Calculated properties

When LaTlSe2 (space group Fd-3m) is calculated with r2SCAN+rVV10, averaged at 300 K, the average hole effective mass is 0.46 mₑ.
When CuGeBO4 (space group I-4) is calculated with r2SCAN, averaged at 300 K, the average hole effective mass is 10.69 mₑ.
When thallium(III) oxychloride (space group R-3m) is calculated with r2SCAN+rVV10, averaged at 300 K, the average hole effective mass is 4.51 mₑ.
When TaTl3S4 (space group I-43m) is calculated with r2SCAN, averaged at 300 K, the average hole effective mass is 1.19 mₑ.
When InSeBr (space group P3m1) is calculated with r2SCAN+rVV10, averaged at 300 K, the average hole effective mass is 2.52 mₑ.
When Li3BN2 (space group P42/mnm) is calculated with r2SCAN, averaged at 300 K, the average hole effective mass is 1.49 mₑ.
We ran r2SCAN, averaged at 300 K on InBO2 (space group R-3c) and found that its average hole effective mass is 1.17 mₑ.
We ran r2SCAN+rVV10, averaged at 300 K on CrTlS2 (space group R3m) and found that its average hole effective mass is 0.59 mₑ.
When stannous sulfide (space group Pnma) is calculated with a calculation of effective masses (r2SCAN on HSE06+D3's structure, without spin-orbit coupling), the average hole effective mass is 0.31 mₑ, the DOS effective mass of electrons mde is 0.49 mₑ, the minimum directional electron effective mass is 0.14 mₑ, the heaviest principal electron mass is 0.56 mₑ, the energy of the next band above the CBM at the same k-point, relative to the CBM is 0.87 eV and the DOS effective mass md* for holes is 0.70 mₑ. As measured, it has a hole mass of 0.95 m_e (orthorhombic, density-of-states) and an electron mass of 0.45 m_e (density-of-states, approximate).
When CaRbSb (space group P4/nmm) is calculated with a calculation of effective masses (r2SCAN on HSE06's structure, without spin-orbit coupling), the average hole effective mass is 3.12 mₑ, the DOS effective mass of electrons mde is 0.83 mₑ, the minimum directional electron effective mass is 0.44 mₑ, the heaviest principal electron mass is 0.63 mₑ, the energy of the next band above the CBM at the same k-point, relative to the CBM is 0.55 eV and the DOS effective mass md* for holes is 11.56 mₑ.
When In2LaI5 (space group P2_1/m) is calculated with r2SCAN+rVV10, averaged at 300 K, the average hole effective mass is 0.52 mₑ.
When WS4 (space group Cm) is calculated with r2SCAN+D4, averaged at 300 K, the average hole effective mass is 1.46 mₑ.
We ran r2SCAN+rVV10, averaged at 300 K on In3PS2 (space group P3m1) and found that its average hole effective mass is 0.31 mₑ.
We ran r2SCAN, averaged at 300 K on AuCuI2 (space group Pccm) and found that its average hole effective mass is 1.22 mₑ.
We ran r2SCAN, averaged at 300 K on ZnCd2TeO6 (space group P2_1/c) and found that its average hole effective mass is 3.94 mₑ.
When KMn2SbSe (space group I4mm) is calculated with r2SCAN, averaged at 300 K, the average hole effective mass is 0.42 mₑ.
We ran r2SCAN+rVV10, averaged at 300 K on Nb3TeI7 (space group P3m1) and found that its average hole effective mass is 4.50 mₑ.
We ran r2SCAN, averaged at 300 K on W2BaTl2O8 (space group R-3m) and found that its average hole effective mass is 1.44 mₑ.
When NiY6I10 (space group P-1) is calculated with r2SCAN+rVV10, averaged at 300 K, the average hole effective mass is 1.89 mₑ.
We ran r2SCAN+rVV10, averaged at 300 K on cadmium germanium diphosphide chalcopyrite and found that its average hole effective mass is 0.34 mₑ.
We ran r2SCAN, averaged at 300 K on Ga3O6B (space group P6_3/m) and found that its average hole effective mass is 6.80 mₑ.
When Lu2O2IBr (space group P4/nmm) is calculated with r2SCAN, averaged at 300 K, the average hole effective mass is 0.69 mₑ.
When TlCs3Cl4 (space group Fmm2) is calculated with r2SCAN, averaged at 300 K, the average hole effective mass is 1.25 mₑ.
When NaNbO2 (space group P-6m2) is calculated with r2SCAN, averaged at 300 K, the average hole effective mass is 0.75 mₑ.
When sodium yttrium sulfide (space group R-3m) is calculated with r2SCAN, averaged at 300 K, the average hole effective mass is 1.13 mₑ.
When wurtzite indium monophosphide is calculated with a calculation of effective masses (r2SCAN on HSE06+D3's structure, without spin-orbit coupling), the average hole effective mass is 0.69 mₑ, the DOS effective mass of electrons mde is 0.10 mₑ, the minimum directional electron effective mass is 0.09 mₑ, the heaviest principal electron mass is 0.11 mₑ, the energy of the next band above the CBM at the same k-point, relative to the CBM is 0.30 eV and the DOS effective mass md* for holes is 1.08 mₑ. Measurements on InP (P63mc) find a hole mass of 0.81 m_e (nanostructure, along c, magneto-photoluminescence up to 29 T) and an electron mass of 0.078 m_e (nanostructure, along c, magneto-photoluminescence up to 29 T).
We ran a calculation of effective masses (r2SCAN on HSE06+D3's structure, without spin-orbit coupling) on Ga13Cu9S24 (space group P-4) and found that its average hole effective mass is 2.63 mₑ, its DOS effective mass of electrons mde is 0.43 mₑ, its minimum directional electron effective mass is 0.32 mₑ, its heaviest principal electron mass is 4.37 mₑ, its energy of the next band above the CBM at the same k-point, relative to the CBM is 0.36 eV and its DOS effective mass md* for holes is 2.58 mₑ.
When GaTeI (space group Pmn2_1) is calculated with r2SCAN+rVV10, averaged at 300 K, the average hole effective mass is 0.78 mₑ.
When GeAsP (space group Cmc2_1) is calculated with r2SCAN+rVV10, averaged at 300 K, the average hole effective mass is 0.77 mₑ.
We ran r2SCAN+rVV10, averaged at 300 K on NaLaHgSe3 (space group R3m) and found that its average hole effective mass is 1.07 mₑ.
We ran r2SCAN, averaged at 300 K on GaZn2NaO4 (space group Pmn2_1) and found that its average hole effective mass is 2.36 mₑ.
We ran a calculation of effective masses (r2SCAN on HSE06's structure, without spin-orbit coupling) on ThCaN2 (space group I4_1/amd) and found that its average hole effective mass is 0.93 mₑ, its DOS effective mass of electrons mde is 0.52 mₑ, its minimum directional electron effective mass is 0.31 mₑ, its heaviest principal electron mass is 1.50 mₑ, its energy of the next band above the CBM at the same k-point, relative to the CBM is 2.29 eV and its m*_DOS of holes (r2SCAN) is 4.44 mₑ.